Computed values

According to PET-OMAD-S+D3(BJ) (machine-learned potential), 4H-silicon carbide (uniaxial strain ∥ [11-20]: +0.8%) has a strain energy per atom of 0.911 meV/atom and a uniaxial stress (tension positive) of 3.583 GPa. According to r2SCAN+rVV10, WRu2Cu (No. 225) has an average DOS within approximately ±0.2 eV of the Fermi level of 1.050 states/eV per atom and an average v_F of 3.138 10⁵ m/s. According to PBEsol+SOC, Cu3AlNi2 (No. 156) (remark: doubtful) has a net magnetization of 0.05 μB per atom. According to r²SCAN, Mg2BeHgZn2Te6 (No. 5) (applied [100]–[010] shear of +4.5%) has an average nearest-neighbor distance ⟨d_NN⟩ of 2.612 Å, a shortest center-to-vertex distance in the Te coordination polyhedron of 2.459 Å and a d_max from Te to its first coordination shell of 2.851 Å. According to GGA-PBEsol, Ca2AuBi (No. 225) (ε_biax = -1.5% in the (001) plane) (remark: without LO-TO splitting) has a maximum zone-center phonon frequency (no LO-TO splitting) of 183 cm^-1. At the BEEF-vdW level, PTO (No. 74) shows a cell volume per atom of 12.6 A^3/atom. As measured, PbTiO3 (P4mm) has a volume of 12.68 Å³/atom (298 K, diffraction). At the GGA-PBEsol level, Ca2PdPtGa4Sn2 (No. 38) shows a v_L (polycrystal) of 3.770 km s⁻¹, a transverse sound velocity v_t of the polycrystalline aggregate of 1.771 km s⁻¹ and a Θ_D (elastic) of 215.7 K. According to AM05, HfMoN2 (P-6m2) has an average DOS within approximately ±0.4 eV of the Fermi level of 0.449 states/eV per atom.